Task: estimate the MS0 result for SnAu4La (F-43m).
Answer: electronic density of states near the Fermi level (within about 0.2 eV) 0.368 states/eV per atom

Q: What does rev-vdW-DF2 give for Nb2MoTe6 (C2/m) (+0.5% biaxial strain in the (100) plane) (remark: doubtful)?
A: The electronic density of states near the Fermi level (within about 0.2 eV) is 0.364 states/eV per atom.

As measured, Ni3Mn (Pm-3m) has an ordered moment of 3.5 μB (for Mn, neutron diffraction).
Q: What does HSE06 hybrid DFT give for Ni3Mn (I4/mmm)?
A: The electronic density of states near the Fermi level (within about 0.2 eV) is 0.285 states/eV per atom, the DOS spin polarization near EF is -33.13 % and the largest local spin magnetic moment μ_spin is 3.859 μ_B.

Q: What does DFT-LDA give for SnCuPd2 (P4/mmm)?
A: The electronic density of states near the Fermi level (within about 0.2 eV) is 0.356 states/eV per atom, the average band velocity magnitude at EF is 7.332 10⁵ m/s, the modulus of rigidity (Hill average) is 57.64 GPa, the polycrystalline Young's modulus (Hill) is 156.5 GPa, the C11 is 234.1 GPa and the C12 is 153.3 GPa.

Q: What does DFT (PBEsol) give for Pd5Pt2Co (I4/mmm) (remark: doubtful)?
A: The electronic density of states near the Fermi level (within about 0.2 eV) is 1.535 states/eV per atom and the DOS spin polarization near EF is -35.35 %.

Q: What does DFT (PBEsol) give for GaNiW (Cmmm) (lattice parameters set to WNiAl values)?
A: The electronic density of states near the Fermi level (within about 0.2 eV) is 0.588 states/eV per atom.

Task: estimate the DFT (PBEsol) result for V4HfCN4 (R3m).
Answer: electronic density of states near the Fermi level (within about 0.2 eV) 0.624 states/eV per atom

Task: estimate the DFT-LDA result for Fe3Mn (R-3m).
Answer: electronic density of states near the Fermi level (within about 0.2 eV) 1.262 states/eV per atom, average band velocity magnitude at EF 2.700 10⁵ m/s, DOS spin polarization near EF 41.18 % and largest local spin magnetic moment μ_spin 1.947 μ_B

Task: estimate the PBEsol+SOC result for TiRuCoAl (Pmmm).
Answer: electronic density of states near the Fermi level (within about 0.2 eV) 0.167 states/eV per atom

Q: What does DFT (PBEsol) give for MnAuPd (I4mm) (remark: not the ground state)?
A: The electronic density of states near the Fermi level (within about 0.2 eV) is 0.520 states/eV per atom, the average band velocity magnitude at EF is 4.926 10⁵ m/s, the DOS spin polarization near EF is -37.81 %, the C11 is 149.8 GPa, the C12 is 168.5 GPa and the C13 is 144.9 GPa.

Task: estimate the HSE06 hybrid DFT result for LaMg2Ba (Fm-3m) (lattice parameters set to CaMg2La values).
Answer: electronic density of states near the Fermi level (within about 0.2 eV) 0.706 states/eV per atom and average band velocity magnitude at EF 4.872 10⁵ m/s

Task: estimate the optPBE-vdW result for RhIrBaO6 (P312) (pressurized to 8 GPa) (remark: doubtful: the average over energy may be far from the value at the Fermi level itself, and can even change the other way).
Answer: electronic density of states near the Fermi level (within about 0.2 eV) 0.618 states/eV per atom

Q: What does HSE06 hybrid DFT give for ZrPd (P4/nmm) (on the lattice of NbPd)?
A: The electronic density of states near the Fermi level (within about 0.2 eV) is 0.540 states/eV per atom, the modulus of rigidity (Hill average) is 64.92 GPa, the polycrystalline Young's modulus (Hill) is 177.2 GPa, the C11 is 254.2 GPa, the C12 is 219.7 GPa and the C13 is 172.3 GPa.

Task: estimate the r2SCAN meta-GGA result for WV4 (I4/m) (+2% biaxial strain in the (001) plane).
Answer: electronic density of states near the Fermi level (within about 0.2 eV) 1.391 states/eV per atom, strain energy per atom 11.32 meV/atom and average in-plane stress (tensile positive) 6.051 GPa

Q: What does r2SCAN meta-GGA give for TiRu4Mo3 (I4/mmm)?
A: The electronic density of states near the Fermi level (within about 0.2 eV) is 0.746 states/eV per atom, the modulus of rigidity (Hill average) is 83.94 GPa, the polycrystalline Young's modulus (Hill) is 227.9 GPa, the C11 is 341.3 GPa, the C12 is 204.6 GPa and the C13 is 238.7 GPa.

Q: What does optB86b-vdW give for Ti3Si (Fm-3m)?
A: The electronic density of states near the Fermi level (within about 0.2 eV) is 1.077 states/eV per atom, the average band velocity magnitude at EF is 2.048 10⁵ m/s, the DOS spin polarization near EF is -32.10 %, the modulus of rigidity (Hill average) is 36.60 GPa, the polycrystalline Young's modulus (Hill) is 100.8 GPa and the C11 is 154.4 GPa.

Q: What does DFT (PBEsol) give for YCoGa5 (P4/mmm)?
A: The electronic density of states near the Fermi level (within about 0.2 eV) is 0.270 states/eV per atom.

Task: estimate the r2SCAN meta-GGA result for NiGe (P213) (-1% uniaxial strain along [111]) (remark: doubtful: the average over energy may be far from the value at the Fermi level itself, and can even change the other way).
Answer: electronic density of states near the Fermi level (within about 0.2 eV) 0.381 states/eV per atom

Q: What does DFT (PBEsol) give for Pt4Ru5 (I4/mmm) (uniaxial strain ε = +2% along [110])?
A: The electronic density of states near the Fermi level (within about 0.2 eV) is 0.879 states/eV per atom, the strain energy per atom is 6.435 meV/atom and the uniaxial stress σ (positive in tension) is 7.319 GPa.

Task: estimate the vdW-DF3-opt1 result for CuHg6 (R-3m).
Answer: electronic density of states near the Fermi level (within about 0.2 eV) 0.293 states/eV per atom

Q: What does r2SCAN meta-GGA give for Pt2Nb3Ti3 (Pmm2)?
A: The electronic density of states near the Fermi level (within about 0.2 eV) is 0.619 states/eV per atom, the modulus of rigidity (Hill average) is 97.23 GPa, the polycrystalline Young's modulus (Hill) is 250.4 GPa, the ν_VRH is 0.288, the polycrystalline longitudinal elastic wave velocity vl is 5.662 km/s and the polycrystalline transverse sound velocity is 3.091 km/s.

Task: estimate the DFT (PBEsol) result for ZrAl3-type InPd3 ((001) biaxial strain, ε = +1%) (remark: doubtful: the average over energy may be far from the value at the Fermi level itself, and can even change the other way).
Answer: electronic density of states near the Fermi level (within about 0.2 eV) 0.476 states/eV per atom

Q: What does BEEF-vdW give for Mg2CdZr (P4/mmm)?
A: The electronic density of states near the Fermi level (within about 0.2 eV) is 0.885 states/eV per atom, the average band velocity magnitude at EF is 3.469 10⁵ m/s, the modulus of rigidity (Hill average) is 27.80 GPa, the polycrystalline Young's modulus (Hill) is 72.54 GPa, the C11 is 76.40 GPa and the C12 is 63.52 GPa.

Task: estimate the r2SCAN meta-GGA result for WAu3 (Pmmn).
Answer: electronic density of states near the Fermi level (within about 0.2 eV) 1.036 states/eV per atom

Q: What does TPSS give for InCuAuZr (F-43m) (lattice parameters set to ZrRhCuIn values)?
A: The electronic density of states near the Fermi level (within about 0.2 eV) is 0.354 states/eV per atom and the average band velocity magnitude at EF is 6.389 10⁵ m/s.

Task: estimate the HISS+SOC result for LaZnGa (Imm2).
Answer: electronic density of states near the Fermi level (within about 0.2 eV) 0.356 states/eV per atom

Task: estimate the DFT (PBEsol) result for InPd2Ta (P4/mmm).
Answer: electronic density of states near the Fermi level (within about 0.2 eV) 0.760 states/eV per atom and average band velocity magnitude at EF 3.367 10⁵ m/s

Q: What does DFT (PBEsol) give for La4PTe2S (P2/m)?
A: The electronic density of states near the Fermi level (within about 0.2 eV) is 0.447 states/eV per atom, the modulus of rigidity (Hill average) is 37.23 GPa, the polycrystalline Young's modulus (Hill) is 95.03 GPa, the ν_VRH is 0.276, the polycrystalline longitudinal elastic wave velocity vl is 4.383 km/s and the polycrystalline transverse sound velocity is 2.436 km/s.

Q: What does v2-sregTM give for AlMo2Ti3 (P4/mmm) (pressurized to 8 GPa)?
A: The electronic density of states near the Fermi level (within about 0.2 eV) is 0.999 states/eV per atom.

Q: What does mBEEF give for PtCu (Pm-3m)?
A: The electronic density of states near the Fermi level (within about 0.2 eV) is 1.195 states/eV per atom and the average band velocity magnitude at EF is 3.045 10⁵ m/s.

Q: What does HSE06 hybrid DFT give for In4Pt3IrSr2 (P-4m2) (pressurized to 1.5 GPa)?
A: The electronic density of states near the Fermi level (within about 0.2 eV) is 0.375 states/eV per atom.

Q: What does SCAN+rVV10 give for Fe2NiPt (P4/mmm)?
A: The electronic density of states near the Fermi level (within about 0.2 eV) is 0.586 states/eV per atom, the average band velocity magnitude at EF is 5.064 10⁵ m/s, the DOS spin polarization near EF is -51.96 % and the largest local spin magnetic moment μ_spin is 3.039 μ_B.